First-principles data

We ran r²SCAN on beta-cristobalite SiO₂ in I4̄2d and found that its average volume per atom is 15 Å^3/atom. Experimentally, SiO2 (P3121) has a volume of 12.58 Å³/atom (diffraction).
We ran MGGAC on W₂InYO₈ in P3̄m1 (remark: doubtful) and found that its harmonic mean of the directional hole effective masses is 2.855 m_0.
We ran SevenNet-l3i5 (machine-learned potential) on SnAg₂Au₂Sb in I4mm and found that its single-crystal elastic constant C44 is 13.37 GPa, its Voigt-Reuss-Hill Poisson ratio ν_VRH is 0.419, its polycrystalline P-wave velocity is 3.154 km s⁻¹, its isotropic aggregate VS is 1.178 km s⁻¹ and its θD^el is 143.7 K.
We ran r2SCAN+D3(BJ) on Y₂H₂SeS₃ in Pm (-0.75% uniaxial strain along [010]) and found that its lattice parameter a is 5.510 Å, its b lattice parameter is 4.022 Å, its cell length c is 7.883 Å, its density ρ is 3.374 g/cm³, its mean NN distance is 2.049 Å and its shortest Se–neighbor distance in the first coordination shell is 2.755 Å.
We ran r2SCAN+D3(BJ)-ATM on Cd₂SiS₄ in I4̄2m and found that its εs is 9.
We ran GGA-PBEsol on BSi₂P in I4̄2d (at 8 GPa) (remark: doubtful: the gap is so narrow that the bands may be crossed or inverted) and found that its calculated band gap is 0.1 eV.
When La2PtTe in R-3m is calculated with BEEF-vdW, the mean density of states in a window of roughly ±0.2 eV centred on EF is 0.646 states/eV per atom and the Fermi-surface average of vF is 2.695 10⁵ m/s.
We ran r2SCAN+D3(BJ) on Zr₄S₂Se₅Te in P3m1 and found that its formation energy from the elements is -1.6 eV/atom.